orthorhombic SiSn (space group Pmma, orthorhombic) (under biaxial strain of -2.4% in the (100) plane) was studied in vdW-DF-C09 (remark: without LO-TO splitting), where its top optical phonon equals 413 cm-1.
Li2InSn (space group Fm-3m) was studied in DFT (PBEsol), where its volume equals 19.0 Å³/atom.
Within DFT (LDA), Ni2GaAl (space group P4/mmm) (+2% biaxial strain in the (110) plane) is found to have a calculated band gap of 0.00 eV.
Within DFT (LDA), an ultrathin sheet of ScCl3 (with the lattice vectors of FeCl3) is found to have an ionization energy of 7.79 eV.
trigonal W2Mo2S7Se (space group P3m1, trigonal) (under biaxial strain of +2% in the (0001) plane) was studied in GFN1-xTB (tight binding) (remark: doubtful: it relaxed to a cell whose proportions differ from the given one's by over 8%), where its hole mass (harmonic mean over directions) equals 0.706 m_e, its energy relative to the unstrained cell equals 8.848 meV/atom and its mean in-plane stress, positive in tension equals 3.913 GPa.
trigonal LaYS3 (space group P3m1, trigonal) (+3.6% axial strain in the [0001] direction) was studied in DFT (PBE), where its lowest optical phonon at the zone centre (negative if imaginary) equals 74.92 cm⁻¹ and its mean electronic relative permittivity equals 6.843.
rhombohedral MgSnAs2 (space group R3m, rhombohedral) (-1.5% axial strain in the [11-20] direction) was studied in DFT (PBEsol), where its calculated band gap equals 0.00 eV.
GdHgCd (space group P63/mmc) was studied in DFT (PBE), where its largest spin moment on one atom equals 6.853 μB.
Within DFT (r2SCAN), orthorhombic ScZrGa2 (space group Pmmm, orthorhombic) (under biaxial strain of -2% in the (001) plane) is found to have a calculated band gap of 0.00 eV.
zinc blende BP (-2% axial strain in the [110] direction) was studied in CHGNet 0.3.0 (machine-learned potential), where its volume equals 11.7 Å³/atom. Experiment gives unstrained BP (F-43m) a volume of 11.77 Å³/atom (diffraction).
Within MACE-MPA-0 (machine-learned potential), Al3NP2 (space group P3m1) is found to have a shear modulus (Hill average) of 39.26 GPa, a Young's modulus (Hill average) of 104.2 GPa, an elastic constant C11 of 147.7 GPa, an elastic constant C12 of 68.20 GPa, an elastic constant C13 of 67.42 GPa and an elastic constant C33 of 208.1 GPa.
tetragonal Ga4AlAs5 (space group I-4, tetragonal) was studied in HSE06@PBE, where its calculated band gap equals 1.54 eV. When Al0.2Ga0.8As (alloy, F-43m) is measured, the band gap is 1.7 eV (film, host layers of quantum well solar cell).